As measured, Mn2AlB2 (orthorhombic Fe2AlB2-type MAB phase, Cmmm) has a = 2.918, b = 11.038, c = 2.893 Å (single crystal, on the paper's own axes). manganese aluminum boride MAB phase (+1.2% biaxial strain in the (001) plane) was studied in DFT-r2SCAN, where its unit-cell parameter a equals 2.903 Å, its b-axis lattice constant equals 11.17 Å, its unit-cell edge length c equals 2.800 Å, its density equals 5.795 g/cm³, its mean nearest-neighbour distance equals 2.010 Å and its shortest B–neighbor distance in the first coordination shell equals 1.757 Å.
Ti4MoSi3 (Cmmm, no. 65) was studied in DFT-r2SCAN, where its unit-cell parameter a equals 5.644 Å, its b-axis lattice constant equals 11.64 Å, its unit-cell edge length c equals 3.596 Å, its density equals 5.226 g/cm³, its mean nearest-neighbour distance equals 2.667 Å and its shortest Si–neighbor distance in the first coordination shell equals 2.646 Å.
Experimentally, C12H28NiP2Se4 (P21/c) has a = 9.287 Å (single crystal, 100 K, single-crystal X-ray diffraction, on the paper's own axes). Within r2SCAN+rVV10, C12H28NiP2Se4 (P2_1/c, no. 14) (at 1.5 GPa) is found to have a unit-cell parameter a of 8.969 Å, a b-axis lattice constant of 10.20 Å, a unit-cell edge length c of 12.38 Å, a density of 2.272 g/cm³, a mean nearest-neighbour distance of 1.241 Å and a shortest P–neighbor distance in the first coordination shell of 1.818 Å.
Within DFT-r2SCAN, MnFe3Co3 (Fmm2, no. 42) (+1.2% uniaxial strain along [010]) is found to have a unit-cell parameter a of 2.844 Å, a b-axis lattice constant of 4.108 Å, a unit-cell edge length c of 28.14 Å, a density of 8.067 g/cm³, a mean nearest-neighbour distance of 2.442 Å and a shortest Co–neighbor distance in the first coordination shell of 2.424 Å.
Ba2HfSTe2Se (Immm, no. 71) (+1.6% biaxial strain in the (010) plane) was studied in DFT-HSE06, where its unit-cell parameter a equals 5.045 Å, its b-axis lattice constant equals 5.160 Å, its unit-cell edge length c equals 17.81 Å, its density equals 5.869 g/cm³, its mean nearest-neighbour distance equals 2.916 Å and its shortest S–neighbor distance in the first coordination shell equals 2.522 Å.
As measured, Cr2Se3 (M (monoclinic, I2/m), C2/m) has a density of 5.84 g/cm³ (X-ray density). chromium(III) selenide (P-31c, no. 163) was studied in DFT-r2SCAN, where its unit-cell parameter a equals 6.332 Å, its unit-cell edge length c equals 11.78 Å, its density equals 5.537 g/cm³ and its mean nearest-neighbour distance equals 2.521 Å.
Cs2Hg2Br2I3Cl (Pm, no. 6) (+1.6% uniaxial strain along [001]) was studied in DFT-r2SCAN, where its unit-cell parameter a equals 8.080 Å, its b-axis lattice constant equals 6.776 Å, its unit-cell edge length c equals 8.880 Å, its density equals 4.491 g/cm³, its mean nearest-neighbour distance equals 2.825 Å and its shortest I–neighbor distance in the first coordination shell equals 2.745 Å.
TiOsFeAl (F-43m, no. 216) was studied in DFT-PBEsol, where its unit-cell parameter a equals 5.939 Å, its density equals 10.18 g/cm³, its mean nearest-neighbour distance equals 2.572 Å, its shortest Os–neighbor distance in the first coordination shell equals 2.572 Å and its maximum first-shell bond length around osmium equals 2.572 Å.
Within DFT-r2SCAN, NbVReMoB4 (Amm2, no. 38) is found to have a unit-cell parameter a of 12.26 Å, a b-axis lattice constant of 3.152 Å, a unit-cell edge length c of 8.403 Å, a density of 9.599 g/cm³, a mean nearest-neighbour distance of 2.053 Å and a shortest Re–neighbor distance in the first coordination shell of 2.274 Å.
CaInSn (P6_3/mmc, no. 194) was studied in DFT-r2SCAN, where its unit-cell parameter a equals 5.171 Å, its unit-cell edge length c equals 6.983 Å, its density equals 5.619 g/cm³, its mean nearest-neighbour distance equals 3.143 Å, its shortest Sn–neighbor distance in the first coordination shell equals 2.986 Å and its maximum first-shell bond length around tin equals 3.491 Å.
In the lab, C7BrF4N (Pna21) shows a = 14.674, b = 8.28, c = 6.137 Å (180 K, X-ray diffraction, on the paper's own axes). C7BrF4N (Pna2_1, no. 33) (at 3 GPa) was studied in HSE06+D3, where its unit-cell parameter a equals 13.44 Å, its b-axis lattice constant equals 8.011 Å, its unit-cell edge length c equals 5.941 Å, its density equals 2.639 g/cm³, its mean nearest-neighbour distance equals 1.349 Å and its shortest Br–neighbor distance in the first coordination shell equals 1.845 Å.
Ti5VSn2O2 (Amm2, no. 38) (at 9 GPa) was studied in DFT-r2SCAN, where its unit-cell parameter a equals 8.135 Å, its b-axis lattice constant equals 3.077 Å, its unit-cell edge length c equals 11.12 Å, its density equals 6.679 g/cm³, its mean nearest-neighbour distance equals 2.194 Å and its shortest O–neighbor distance in the first coordination shell equals 2.047 Å.